Calculated properties

compound & space group & method & E_form [eV per atom] & expt. \\
\hline
TlTaS3 & Pnma, No. 62 & HSE06, corrected for spin-orbit coupling & -0.86 & - \\
EuOs4Sb12 & Im-3, No. 204 & RPBE & -0.12 & - \\
rhombohedral NdAlO3 & - & DFT-PBEsol & -3.35 & formation enthalpy -1794.1 kJ/mol, or -3.7189 eV/atom (perovskite, 298 K) \\
1T-ZrSe2 & P-3m1, No. 164 & optB86b-vdW & -1.37 & - \\
orthorhombic BaH2 & - & LAK & -0.66 & formation enthalpy -178.7 kJ/mol (298 K, standard enthalpy quoted from the National Bureau of Standards tables) \\
monoclinic WO3 & P21/c, No. 14 & PET-MAD (a learned potential that was trained on r2SCAN), at its own relaxed structure and not DFT's & -2.31 & formation enthalpy -840 kJ/mol (yellow, 298 K) \\
antifluorite K2Te & - & vdW-DF2 & -1.17 & - \\
KTP-type RbTiO(PO4) & - & r2SCAN+D3 & -2.87 & - \\
Cu4O3 & I41/amd & MS2 & -0.52 & - \\
La3Si2 & P4/mbm, No. 127 & DFT-r2SCAN & -0.70 & - \\
Cs2Ba3(P2O7)2 & P212121, No. 19 & r2SCAN+D3 & -2.88 & - \\
BaSn5 & P6/mmm, No. 191 & BEEF-vdW & -0.30 & - \\
alpha-SnS & Pnma, No. 62 & DFT-r2SCAN & -0.49 & formation enthalpy -100 kJ/mol (298 K) \\
ceria (CeO2) & Fm-3m, No. 225 & DFT-PBEsol & -3.51 & formation enthalpy -260.5 kcal/mol, or -3.765 eV/atom (CaF2 type, 298 K) \\
dolomite (CaMg(CO3)2) & - & rVV10 & -2.30 & formation enthalpy -2326.3 kJ/mol (298.15 K) \\
LaAgSb2 & P4/nmm, No. 129 & PBE0 & -0.90 & - \\